r²SCAN predicts that CaRuO3 (space group Cmcm) has a largest spin magnetic moment in an atom-centered sphere of 1.05 μ_B and an energy of the lowest competing magnetic order relative to the lowest altermagnetic order of -19 meV per magnetic atom.

r²SCAN gives Sc3CrAl3Ge2 (space group P-62m) a largest spin magnetic moment in an atom-centered sphere of 2.77 μ_B.

r²SCAN+U predicts that NaLa2WO6 (space group P21/c) has a largest spin magnetic moment in an atom-centered sphere of 0.42 μ_B, an avg. spin splitting (VBM − 1 eV to VBM) of 0.007 eV, an average spin splitting in the lowest 1 eV of unoccupied states of 0.012 eV and an energy of the lowest competing magnetic order relative to the lowest altermagnetic order of 0.2 meV per magnetic atom.

r²SCAN gives MgCr2Ir3 (space group P4/mmm) a largest spin magnetic moment in an atom-centered sphere of 2.49 μ_B.

r²SCAN gives Sr2YReO6 (space group P21/c) a largest spin magnetic moment in an atom-centered sphere of 0.92 μ_B and an energy of the lowest competing magnetic order relative to the lowest altermagnetic order of -39 meV per magnetic atom.

r²SCAN+rVV10 predicts that C10H12Cl2CuO6 (space group C2/c) has a largest spin magnetic moment in an atom-centered sphere of 0.73 μ_B.

r²SCAN predicts that TiCrSb (space group Pnma) has a largest spin magnetic moment in an atom-centered sphere of 3.19 μ_B and an energy of the lowest competing magnetic order relative to the lowest altermagnetic order of -239 meV per magnetic atom.

r²SCAN gives Cr5Rh6Ge (space group Immm) a largest spin magnetic moment in an atom-centered sphere of 2.92 μ_B.

r²SCAN+U gives GaGeMoO6 (space group P4_2nm) a largest spin magnetic moment in an atom-centered sphere of 0.57 μ_B, an avg. spin splitting (VBM − 1 eV to VBM) of 0.034 eV, an average spin splitting in the lowest 1 eV of unoccupied states of 0.10 eV and an energy of the lowest competing magnetic order relative to the lowest altermagnetic order of 6.0 meV per magnetic atom.

r²SCAN+U predicts that MnSb2O6Te (space group C2/c) has a largest spin magnetic moment in an atom-centered sphere of 4.11 μ_B and an energy of the lowest competing magnetic order relative to the lowest altermagnetic order of -1.7 meV per magnetic atom.

r²SCAN gives Sc2V3Si4 (space group P2_1/c) a largest spin magnetic moment in an atom-centered sphere of 0.57 μ_B.

r²SCAN+rVV10 predicts that CoVTe2 (space group P2_1/c) has a largest spin magnetic moment in an atom-centered sphere of 1.84 μ_B and an energy of the lowest competing magnetic order relative to the lowest altermagnetic order of -58 meV per magnetic atom.

r²SCAN+rVV10 predicts that LaGdH2Cl4 (space group P-6m2) has a largest spin magnetic moment in an atom-centered sphere of 6.86 μ_B.

r²SCAN+U predicts that SrLa2Cu2O6 (space group I4/mmm) has a largest spin magnetic moment in an atom-centered sphere of 0.58 μ_B.

r²SCAN gives MnAu8Zn6 (space group R-3) a largest spin magnetic moment in an atom-centered sphere of 4.27 μ_B.

r²SCAN predicts that Mn2Au (space group I4/mmm) has a largest spin magnetic moment in an atom-centered sphere of 3.99 μ_B. Experiment gives it an ordered moment of 4 μB (tetragonal I4/mmm, for Mn, neutron powder diffraction).